DFT results

Compound	Symmetry	Case	Theory	Remark	Highest zone-center phonon frequency [cm-1]	observed
rhombohedral Ti₃Si₄C₇	#160	biaxially strained by -2% in the (10-10) plane	r2SCAN	without LO-TO splitting	904	-
Cd6Te5Se	Cm	+0.75% biaxial strain in the (010) plane	bond-order (force field)	without LO-TO splitting	201	-
Cs2Li4AsSb	Pmm2	-	PBEsol	without LO-TO splitting	433	-
BrF5	Cmc21	at 1.5 GPa	HSE06+D3(BJ)	without LO-TO splitting	722	-
cubic RhIr₇	#225	-	PET-OMat-S (machine-learned potential)	without LO-TO splitting	208	-
tetragonal Mg₂Y₃Sc	#123	+3% uniaxial strain parallel to [100]	PBEsol	without LO-TO splitting	224	-
Zr4STe7	P3m1	-	rVV10	without LO-TO splitting	271	-
tetragonal Sr₂CaSbBr₂Cl	#123	-	HSE06	without LO-TO splitting	192	-
orthorhombic Pt₄AgTiCu₄	#47	biaxially strained by -4.5% in the (100) plane	r2SCAN	without LO-TO splitting	281	-
orthorhombic Al₄NAs₃	#38	-	r2SCAN	without LO-TO splitting	555	-
RbK3Na2P2	P3m1	-	MACE-MPA-0 (machine-learned potential)	without LO-TO splitting	180	-
CaMgScIn	F-43m	-	HSE06	without LO-TO splitting	229	-
MoPt2-type VNi₂	-	-2.4% biaxial (001) strain at constant perpendicular cell length	PBEsol	without LO-TO splitting	309	-
CsK3AuCl3	Pm-3m	-3% biaxial strain in the (111) plane	PBEsol	without LO-TO splitting	164	-
monoclinic Be₂Zn₃CdSe₂Te₄	#5	+1% uniaxial strain parallel to [100]	r2SCAN	without LO-TO splitting	455	-
monoclinic Sr₃CaSe₈	#3	+2.4% [001] uniaxial strain, lateral dimensions fixed	r2SCAN	without LO-TO splitting	248	-
NbRuSi	P-6m2	-	HSE06	without LO-TO splitting	368	-
hexagonal indium oxide	#194	-	LDA	without LO-TO splitting	621	In2O3 (cubic bixbyite, Ia-3): highest zone-centre phonon = 628 cm⁻¹ (powder, 300 K, Raman scattering)
2H-SnS2	P-3m1	+0.75% shear strain between [0001] and [11-20]	LDA	doubtful: it relaxed to a cell whose proportions differ from the given one's by over 8%; without LO-TO splitting	335	unstrained SnS2 (P-3m1): highest zone-centre phonon = 339 cm⁻¹ (single crystal, room-temperature far-infrared reflectivity)
tetragonal Be₂CuAlTe₄	#121	under an applied pressure of 1.5 GPa	PET-OMat-S (machine-learned potential)	without LO-TO splitting	476	-
orthorhombic copper metasilicate	#51	biaxially strained by -1% in the (001) plane	HSE06+D3(BJ)	not the ground state; without LO-TO splitting	1119	-
cubic In₄Sb₃Bi	#215	-	MACE-MPA-0 (machine-learned potential)	without LO-TO splitting	168	-
tetragonal Sr₂ZnSe₂F₂	#115	with the lattice vectors of Sr₂ZnTe₂F₂	PBEsol	without LO-TO splitting	260	-
rhombohedral Hg₇Se₆Te	#160	under an applied pressure of 0.5 GPa	PBEsol	without LO-TO splitting	178	-